Calculated properties

rhombohedral GeSi3 in R3m, biaxially strained by +4.5% in the (0001) plane by GW (G0W0 from PBE) (remark: doubtful: a single step from semilocal orbitals may not be sound here) -> calculated smallest direct gap 0.347 eV
ZrGe2SiO8 in C2 by mBJ -> calculated smallest direct gap 6.647 eV
tetragonal MgZnTe2 in P-4m2 by GW (G0W0 from PBEsol) -> calculated smallest direct gap 2.375 eV
monoclinic GeSi3C3Sn in Cm, +3% [100] uniaxial strain, lateral dimensions fixed by GGA-PBEsol (remark: doubtful: the gap is so narrow that the bands may be crossed or inverted) -> calculated smallest direct gap 0.197 eV
monoclinic In2Ga2Se3Te in Cm by DFT-LDA -> calculated smallest direct gap 0.184 eV
rhombohedral Ag6AsPS6 in R3, [0001] axis strained uniaxially by +2.4% by GGA-PBE -> calculated smallest direct gap 1.545 eV
hexagonal W3MoSe8 in P-6m2, [11-20] axis strained uniaxially by +1% by HSE06@PBE -> calculated smallest direct gap 1.854 eV
zinc-blende gallium(III) phosphide by GW (G0W0 from PBE) -> calculated smallest direct gap 2.797 eV; vs experimental value: smallest direct gap = 2.78 eV (298 K, at zone centre)
tetragonal Ag4HfS4 in I-42m by HSE -> calculated smallest direct gap 2.735 eV
trigonal W4Se7Te in P3m1, biaxially strained by -2.4% in the (0001) plane by revPBE -> calculated smallest direct gap 1.169 eV
Zr2S2SeTe, 2D sheet by r²SCAN -> calculated smallest direct gap 0.289 eV
orthorhombic InGaN2 in Pna21 by r²SCAN -> calculated smallest direct gap 0.980 eV; vs experimental value: In0.5Ga0.5N (alloy, wurtzite, P63mc): band gap = 1.75 eV (film, 295 K, optical absorption)
orthorhombic Ge3HfF10 in Pmmm, keeping the Sn3HfF10 lattice by GGA-PBE -> calculated smallest direct gap 2.485 eV
In3Ga2P5 in R3m, -0.75% uniaxial strain along [11-20] by GGA-PBEsol -> calculated smallest direct gap 0.633 eV
tetragonal NBT in P4mm by GGA-PBE -> calculated smallest direct gap 2.510 eV; vs experimental value: Bi0.5Na0.5TiO3 (rhombohedral perovskite, R3c): band gap = 3.3 eV
CaCdF4 in R-3m by HSE06@PBE -> calculated smallest direct gap 6.603 eV
6H-SiC in P63mc, +0.5% uniaxial strain along [11-20] by GGA-PBE -> calculated smallest direct gap 3.117 eV; vs experimental value: unstrained SiC (3C, F-43m): smallest direct gap = 6.0 eV (298 K)
rhombohedral ScLaBiAlO6 in R3 by r²SCAN0 -> calculated smallest direct gap 4.801 eV
orthorhombic Na2NiO2 in Immm by B3LYP -> calculated smallest direct gap 3.887 eV
trigonal NaLiTa2O4 in P-3m1 by GW (G0W0 from PBE) -> calculated smallest direct gap 2.425 eV
monoclinic sodium hexafluoroscandate by HSE -> calculated smallest direct gap 9.359 eV
orthorhombic zinc tin trioxide in Pnma by HSE -> calculated smallest direct gap 3.063 eV; vs experimental value: ZnSnO3 (R-3): optical gap = 3.7 eV (at an unstated temperature, by optical absorption)
cubic caesium antimonide, [110] axis strained uniaxially by -3% by HSE06@PBE -> calculated smallest direct gap 1.526 eV; vs experimental value: unstrained Cs3Sb (alloy, Fd-3m): band gap = 1.6 eV (300 K)
tetragonal Ba4PbTi5O15 in P4/mmm by GGA-PBE -> calculated smallest direct gap 1.928 eV
orthorhombic HfTi3O8 in C222 by mBJ -> calculated smallest direct gap 3.282 eV
Mo4SSe7 in P3m1, +0.8% biaxial strain in the (0001) plane by HSE06@PBE -> calculated smallest direct gap 1.492 eV
molybdenum(IV) sulfide, 2D sheet, uniaxially strained by +3% along a shortest lattice vector by PW91 -> calculated smallest direct gap 1.534 eV
InAlSb2 in P3m1 by GW (G0W0 from PBE) -> calculated smallest direct gap 0.729 eV
monoclinic SnWO5 in Cc, -3% [010] uniaxial strain, lateral dimensions fixed by HSE06@PBE -> calculated smallest direct gap 3.432 eV
indium(II) telluride, 2D sheet, keeping the InSe lattice by GGA-PBE -> calculated smallest direct gap 1.698 eV
rhombohedral PbSnCl4 in R-3m, biaxially strained by -2.4% in the (11-20) plane by DFT-LDA -> calculated smallest direct gap 2.873 eV
CaMg2Bi2 in P-3m1, +1% biaxial strain in the (0001) plane by HSE06@PBE -> calculated smallest direct gap 1.022 eV